TaZrCu intermetallic [I4mm] by GGA-PBEsol → theoretical band-gap energy 0.00 eV
GeIr3Ni3Si2 [P-6], (0001) plane strained biaxially by -2.25%, remaining dimensions unchanged by GGA-PBE → average nearest-neighbor distance ⟨dNN⟩ 2.308 Å, shortest Ir–neighbor distance in the first coordination shell 2.393 Å, longest Ir–neighbour distance in the first coordination sphere 2.956 Å
zircon-type CaCrO4, +0.75% (001) biaxial strain by revPBE → volume 14.9 Å³/atom; vs experiment: unstrained CaCrO4 (I41/amd): volume 13.89 Å³/atom (diffraction)
hexagonal CdTe by HSE06@PBE → theoretical direct gap Eg,dir 1.372 eV; vs experiment: CdTe (P63mc): band gap 1.47 eV (film, UV-Vis absorption)
Cu3Au-type Pd3Sn, cell parameters taken from Pd3Ga by GGA-PBEsol → average electron speed at the Fermi level 2.716 10⁵ m/s
Ta2NbN3 [P-6] by GGA-PBEsol → volume 11.2 Å³/atom
PtAuAg2Zn4 intermetallic [Pmmm] by RPBE → average DOS within approximately ±0.2 eV of the Fermi level 0.287 states/eV per atom
zirconium sulfide (ZrS2) [P21/c], (001) plane strained biaxially by +2.4%, remaining dimensions unchanged by GGA-PBEsol → conduction-band effective mass 0.63 m0